{"formula": "Nd2Bi", "sg": "I4/mmm", "xc": "r2SCAN+rVV10", "volume [A^3/atom]": 31.7}
{"formula": "MoRu3Al2", "sg": "P4/mmm, #123", "xc": "DFT-r2SCAN", "volume [A^3/atom]": 13.8}
{"formula": "MoP4O12", "sg": "C2/c", "xc": "r2SCAN+U", "volume [A^3/atom]": 12.8}
{"formula": "Y3NbCo8", "sg": "R3m, #160", "xc": "DFT-r2SCAN", "volume [A^3/atom]": 14.7}
{"formula": "BiCrGeO5", "sg": "P-1, #2", "xc": "r2SCAN+U", "volume [A^3/atom]": 12.1}
{"formula": "Ba4Se3Br", "sg": "I4/mmm", "xc": "r2SCAN+rVV10", "volume [A^3/atom]": 35.6}
{"formula": "chloraluminite (AlCl3·6H2O)", "xc": "r2SCAN+rVV10", "volume [A^3/atom]": 10.5, "measured": "volume = 10.92 Å³/atom (diffraction)"}
{"formula": "EuSbBS4", "sg": "Pnma, #62", "xc": "DFT-r2SCAN", "volume [A^3/atom]": 23.2}
{"formula": "La2IrGe3", "sg": "Fmmm, #69", "xc": "DFT-r2SCAN", "volume [A^3/atom]": 23.0}
{"formula": "CsFeVF6", "sg": "Imma, #74", "xc": "r2SCAN+U", "volume [A^3/atom]": 16.1}
{"formula": "ScFeC", "sg": "C2/m, #12", "xc": "DFT-r2SCAN", "volume [A^3/atom]": 11.7}
{"formula": "Fe5As", "sg": "C2/m", "xc": "DFT-r2SCAN", "volume [A^3/atom]": 12.3}
{"formula": "La3CuAu", "sg": "Cmcm, #63", "xc": "DFT-r2SCAN", "volume [A^3/atom]": 28.4}
{"formula": "Ba5Al5Bi", "sg": "P-6m2, #187", "xc": "DFT-r2SCAN", "volume [A^3/atom]": 32.8}
{"formula": "KSb(NO3)F3", "sg": "Pbca, #61", "xc": "DFT-r2SCAN", "volume [A^3/atom]": 15.5, "measured": "volume = 15.63 Å³/atom (diffraction)"}
{"formula": "KLiInAs2", "sg": "C2/m, #12", "xc": "r2SCAN+rVV10", "volume [A^3/atom]": 24.9}
{"formula": "CaMgBi2", "sg": "I4/mmm", "xc": "r2SCAN+rVV10", "volume [A^3/atom]": 29.4}
{"formula": "Rb4IrF10", "sg": "I4/m, #87", "xc": "DFT-r2SCAN", "volume [A^3/atom]": 19.0}
{"formula": "AgPuI4", "sg": "P2/m, #10", "xc": "r2SCAN+rVV10", "volume [A^3/atom]": 38.0}
{"formula": "Ba3MgSn3", "sg": "C2/m, #12", "xc": "DFT-r2SCAN", "volume [A^3/atom]": 36.8}
{"formula": "Cs2ScF5", "sg": "P4/mmm, #123", "xc": "DFT-r2SCAN", "volume [A^3/atom]": 23.0}
{"formula": "MgNi4Rh", "sg": "F-43m", "xc": "DFT-r2SCAN", "volume [A^3/atom]": 12.2}
{"formula": "Pt3Au", "sg": "Pm-3m, #221", "xc": "DFT-r2SCAN", "volume [A^3/atom]": 15.8}
{"formula": "K8As2O", "sg": "P-1, #2", "xc": "r2SCAN+rVV10", "volume [A^3/atom]": 37.0}